* hexagonal close-packed technetium: r2SCAN+rVV10 isotropic shear modulus 136 GPa, isotropic Young's modulus 358 GPa, isotropic Poisson's ratio 0.317, elastic constant C11 520 GPa, elastic constant C12 262 GPa, elastic constant C13 197 GPa [experiment: shear modulus 122 GPa (hcp, polycrystal, 298 K), Young's modulus 318 GPa (hcp, polycrystal, 298 K), Poisson's ratio 0.31 (hcp)]
* rock-salt SnTe (Fm-3m): revPBE+D3 isotropic shear modulus 30.7 GPa, isotropic Young's modulus 75.8 GPa, isotropic Poisson's ratio 0.234, elastic constant C11 147 GPa, elastic constant C12 -2.1 GPa, elastic constant C13 -2.1 GPa [experiment: shear modulus 20.8 GPa (isotropic average of measured elastic constants), Young's modulus 51.2 GPa (ultrasonic pulse echo), Poisson's ratio 0.267 (isotropic average of measured elastic constants), C11 112.5 GPa (298 K), C12 7.5 GPa (298 K)]
* rutile magnesium fluoride: SCAN isotropic shear modulus 55.2 GPa, isotropic Young's modulus 142 GPa, isotropic Poisson's ratio 0.285, elastic constant C11 146 GPa, elastic constant C12 103 GPa, elastic constant C13 69.5 GPa [experiment: shear modulus 54.7 GPa, Young's modulus 139 GPa, Poisson's ratio 0.28 (298 K), C11 138 GPa (single crystal), C12 88 GPa (single crystal), C13 62 GPa (single crystal)]
* cubic Laves phase Mo$_2$Zr: HSE isotropic shear modulus 68.5 GPa, isotropic Young's modulus 185 GPa, isotropic Poisson's ratio 0.351, elastic constant C11 286 GPa, elastic constant C12 168 GPa, elastic constant C13 168 GPa [experiment: shear modulus 66.1 GPa (longitudinal and transverse sound velocities)]
* Ni$_2$OTi$_4$ (Fd$\bar{3}$m, no. 227): vdW-DF2 isotropic shear modulus 61.9 GPa, isotropic Young's modulus 163 GPa, isotropic Poisson's ratio 0.320, elastic constant C11 236 GPa, elastic constant C12 109 GPa, elastic constant C13 109 GPa [experiment: Ni2OTi4 (phase not stated): Young's modulus 261.9 GPa (reaction phase in brazed joint, nanoindentation)]
* TiBe12 (I4/mmm): HSE isotropic shear modulus 148 GPa, isotropic Young's modulus 323 GPa, isotropic Poisson's ratio 0.0891, elastic constant C11 376 GPa, elastic constant C12 -3.2 GPa, elastic constant C13 25.6 GPa [experiment: shear modulus 128 GPa (D2b), Young's modulus 282 GPa (D2b), Poisson's ratio 0.099 (D2b)]
* B2 TmZn: PBE0 isotropic shear modulus 44.4 GPa, isotropic Young's modulus 110 GPa, isotropic Poisson's ratio 0.235, elastic constant C11 107 GPa, elastic constant C12 50.2 GPa, elastic constant C13 50.2 GPa [experiment: shear modulus 38.1 GPa (single crystal, 300 K, Hill average of measured single-crystal elastic constants), Young's modulus 97 GPa (single crystal, 300 K, Hill average of measured single-crystal elastic constants), Poisson's ratio 0.27 (single crystal, 300 K, Hill average of measured single-crystal elastic constants), C11 103 GPa (300 K), C12 55.2 GPa (at 300 K)]
* zinc-blende BP (F-43m): r2SCAN+D4 isotropic shear modulus 176 GPa, isotropic Young's modulus 394 GPa, isotropic Poisson's ratio 0.118, elastic constant C11 366 GPa, elastic constant C12 75.6 GPa, elastic constant C13 75.6 GPa [experiment: shear modulus 136 GPa, Young's modulus 362 GPa (polycrystal, nanoindentation), Poisson's ratio 0.19, C11 315 GPa (cubic, single crystal, 298 K), C12 100 GPa (zincblende, 298 K, Brillouin scattering)]
* 312 MAX phase C$_2$GeTi$_3$: RPBE isotropic shear modulus 123 GPa, isotropic Young's modulus 295 GPa, isotropic Poisson's ratio 0.203, elastic constant C11 338 GPa, elastic constant C12 86.6 GPa, elastic constant C13 83.2 GPa [experiment: shear modulus 142 GPa (300 K, ultrasonic pulse echo), Young's modulus 340 GPa, Poisson's ratio 0.19 (300 K, ultrasonic pulse echo)]
* hcp Dy (P63/mmc): revPBE isotropic shear modulus 26.1 GPa, isotropic Young's modulus 64.0 GPa, isotropic Poisson's ratio 0.227, elastic constant C11 72.6 GPa, elastic constant C12 20.9 GPa, elastic constant C13 21.2 GPa [experiment: shear modulus 24.7 GPa (CRC handbook value), Young's modulus 63.1 GPa (derived from other measured elastic data), Poisson's ratio 0.24 (hcp), C11 74.66 GPa (hexagonal, single crystal, 298 K), C12 25.5 GPa (295 K, measured values compiled by Hearmon), C13 21.8 GPa (single crystal)]
* cesium tetrachlorocuprate (Pnma, no. 62): r2SCANh isotropic shear modulus 4.54 GPa, isotropic Young's modulus 12.3 GPa, isotropic Poisson's ratio 0.352, elastic constant C11 23.2 GPa, elastic constant C12 6.9 GPa, elastic constant C13 11.0 GPa
* gamma-Ni$_{31}$Si$_{12}$: HSE isotropic shear modulus 67.9 GPa, isotropic Young's modulus 184 GPa, isotropic Poisson's ratio 0.358, elastic constant C11 318 GPa, elastic constant C12 179 GPa, elastic constant C13 165 GPa [experiment: Ni31Si12 (P321): Young's modulus 177 GPa (average in polycrystalline thin film)]
* cubic boron arsenide: r²SCAN isotropic shear modulus 137 GPa, isotropic Young's modulus 310 GPa, isotropic Poisson's ratio 0.133, elastic constant C11 289 GPa, elastic constant C12 66.6 GPa, elastic constant C13 66.6 GPa [experiment: shear modulus 128 GPa (cubic), Young's modulus 388 GPa (cubic, single crystal), Poisson's ratio 0.22 (cubic), C11 291 GPa (single crystal, 295 K, picosecond interferometry), C12 76 GPa (single crystal, 295 K, picosecond interferometry)]
* wurtzite beryllium oxide: r²SCAN isotropic shear modulus 167 GPa, isotropic Young's modulus 402 GPa, isotropic Poisson's ratio 0.203, elastic constant C11 463 GPa, elastic constant C12 126 GPa, elastic constant C13 87.6 GPa [experiment: shear modulus 161.8 GPa (polycrystal, 298 K), Young's modulus 310 GPa (ceramic, 98% BeO), Poisson's ratio 0.201 (isotropic average of measured elastic constants), C11 460.6 GPa (single crystal, 300 K), C12 126.5 GPa (wurtzite, single crystal, 298 K, adiabatic), C13 88.5 GPa (at room temperature, on a single crystal)]
* wurtzite GaN (P63mc): HSE isotropic shear modulus 116 GPa, isotropic Young's modulus 291 GPa, isotropic Poisson's ratio 0.256, elastic constant C11 367 GPa, elastic constant C12 133 GPa, elastic constant C13 96.9 GPa [experiment: shear modulus 123 GPa (isotropic average of measured elastic constants), Young's modulus 308 GPa (single crystal), Poisson's ratio 0.183 (298 K), C11 390 GPa (wurtzite, single crystal, bulk), C12 145 GPa (wurtzite, single crystal, bulk), C13 106 GPa (wurtzite)]
* CsCl-type thallium bromide (Pm$\bar{3}$m, no. 221): vdW-DF-cx isotropic shear modulus 12.0 GPa, isotropic Young's modulus 31.3 GPa, isotropic Poisson's ratio 0.302, elastic constant C11 43.4 GPa, elastic constant C12 17.8 GPa, elastic constant C13 17.8 GPa [experiment: shear modulus 8.96 GPa (CsCl type, single crystal, 298 K, Hill average of single-crystal constants, ultrasonic pulse), Young's modulus 23 GPa, Poisson's ratio 0.33, C11 37.6 GPa (cubic, single crystal, 298 K), C12 14.58 GPa (cubic, single crystal, 298 K)]